Calculated properties

According to GLLB-SC, F6LiMg2Na (space group No. 38) (-2% (100) biaxial strain) has a calculated minimum vertical band gap of 13.12 eV.

According to GGA-PBE, O8Si3Sn (space group No. 5) (-2% (001) biaxial strain) has a calculated minimum vertical band gap of 3.428 eV.

At the GW (G₀W₀@PBE) level, O3PbSn (space group No. 99) shows a calculated minimum vertical band gap of 3.597 eV. When O3PbSn (Fd-3m) is measured, the band gap is 2.8 eV (powder, UV-vis diffuse reflectance).

According to PBE0@PBE, GeN4Si2 (space group No. 6) ((001) plane strained biaxially by +1.6%, remaining dimensions unchanged) has a calculated minimum vertical band gap of 5.592 eV.